DFT results

Q: What does HSE06@PBE give for substitutional Sn in BC8 carbon (1 in 32)?
A: The calculated widest gap in the density of states around E$_{F}$ is 2.567 eV and the calculated occupied-unoccupied gap is 2.567 eV.
Measurements on undoped C (diamond, Fd-3m) find a band gap of 5.4 eV (300 K).

Q: What does DFT-PBE give for an atomically thin sheet of ReWSe$_{4}$ (space group P$\bar{1}$) (1 layer)?
A: The calculated bandgap energy is 0.00 eV.

Q: What does PET-OMAD-S (machine-learned potential) give for Sc$_{5}$YN$_{6}$ (space group C2/m)?
A: The average volume per atom is 11.7 A^3/atom.

Task: estimate the DFT-PBEsol result for a (001) slab of RhRu$_{2}$ (space group C2/c) (6.4 Å film).
Answer: D(E) averaged from about 0.2 eV below to about 0.2 eV above E$_{F}$ 1.436 states/eV per atom

Q: What does vdW-DF-cx give for an atomically thin sheet of alpha-germanium selenide (3 layers)?
A: The calculated bandgap energy is 0.87 eV.
Measurements on GeSe (Pnma) find a band gap of 1.26 eV (nanostructure, 4 layers, diffuse reflectance).

Task: estimate the optB88-vdW result for Pt$_{2}$Mo (space group Immm).
Answer: D(E) averaged from about 0.2 eV below to about 0.2 eV above E$_{F}$ 0.597 states/eV per atom and average band velocity magnitude at E$_{F}$ 5.495 10⁵ m/s

Q: What does DFT-PBE give for a (11$\bar{2}$0) slab of GeSi$_{3}$C$_{3}$Sn (space group P3m1) (8.5 Å film)?
A: The ionisation energy is 4.43 eV.

Q: What does DFT-r2SCAN give for half-Heusler PtTiGe (space group F$\bar{4}$3m)?
A: The average volume per atom is 17.5 A^3/atom.